Calculated properties

At the HISS level, Ge1 Se4 Si3 Th4 (space group C2/m, monoclinic) shows a mean atomic volume of 23 Å³ per atom. At the HISS level, Al4 Cu1 Pt1 Rh2 (space group R-3m, rhombohedral) shows a mean atomic volume of 13 Å³ per atom. At the rigid-ion Morse (force field) level, Al1 Er1 O3 (space group R-3c, rhombohedral) shows a mean atomic volume of 10 Å³ per atom. According to MACE-MPA-0 (machine-learned potential), Al3 Ba1 Cu6 Sr2 (space group C2/m, monoclinic) has a mean atomic volume of 22 Å³ per atom. According to rev-vdW-DF2, 2H-MoTe2 (space group P63/mmc, hexagonal) (-2% isotropic strain within the (0001) plane) has a mean atomic volume of 25 Å³ per atom. When unstrained MoTe2 (P63/mmc) is measured, the volume is 24.96 Å³/atom (diffraction). At the SevenNet-l3i5 (machine-learned potential) level, Pb3CdSn2S6 (space group C2/m) shows a mean atomic volume of 26 Å³ per atom. At the r²SCAN level, Hg4Se3S (space group Amm2) (at 4 GPa) shows a mean atomic volume of 28 Å³ per atom. At the B3LYP level, Ga1 In1 Li2 Se4 (space group I-4, tetragonal) (pressurized to 1.5 GPa) shows a mean atomic volume of 25 Å³ per atom. At the WC level, Na1 S1 Se2 Tl1 (space group Cm, monoclinic) shows a mean atomic volume of 26 Å³ per atom. At the GGA-PBEsol level, Ga1 Nb1 Pt1 (space group F-43m, cubic) shows a mean atomic volume of 18 Å³ per atom. At the HISS level, Ag3 La1 Lu1 Sc1 (space group I4/mmm, tetragonal) shows a mean atomic volume of 24 Å³ per atom. At the r²SCAN level, In4BrCl3 (space group Cm) shows a mean atomic volume of 30 Å³ per atom. According to GGA-PBEsol, Ni1 Si2 V2 (space group P4/mbm, tetragonal) has a mean atomic volume of 12 Å³ per atom. At the r²SCAN level, Li1 S1 Te2 (space group Cm, monoclinic) shows a mean atomic volume of 27 Å³ per atom. At the vdW-DF-cx level, Al1 Li2 Zn3 (space group R-3m, rhombohedral) shows a mean atomic volume of 16 Å³ per atom. According to HSE, Ge1 Nb2 Si1 V2 (space group P4mm, tetragonal) has a mean atomic volume of 15 Å³ per atom. According to rVV10, Sb4 Se3 (space group R-3m, rhombohedral) has a mean atomic volume of 30 Å³ per atom. According to GGA-PBEsol, Ag2 Sn1 (space group Cmcm, orthorhombic) has a mean atomic volume of 19 Å³ per atom. At the HSE level, Al5 N2 P2 Sb1 (space group R3m, rhombohedral) (uniaxial strain ε = +1.5% along [11-20]) shows a mean atomic volume of 17 Å³ per atom. According to PET-MAD-S 1.6 (machine-learned potential), La2 S3 (space group C2/m, monoclinic) has a mean atomic volume of 31 Å³ per atom. Measurements on La2 S3 (Pnma) find a volume of 25.78 Å³/atom (diffraction). According to GGA-PBEsol, Al1 In1 Ni2 Pt2 Ti2 (space group P-4m2, tetragonal) (uniaxial strain ε = -0.5% along [001]) has a mean atomic volume of 14 Å³ per atom. According to r2SCAN+D3(BJ), 1T-TaTe2 (space group P-3m1, trigonal) has a mean atomic volume of 27 Å³ per atom. Measurements on TaTe2 (C2/m) find a volume of 26.32 Å³/atom (diffraction). At the HSE level, TiVN (space group P4/nmm) shows a mean atomic volume of 11 Å³ per atom. According to r²SCAN, Mn3PtAs (space group P-4m2) has a mean atomic volume of 20 Å³ per atom.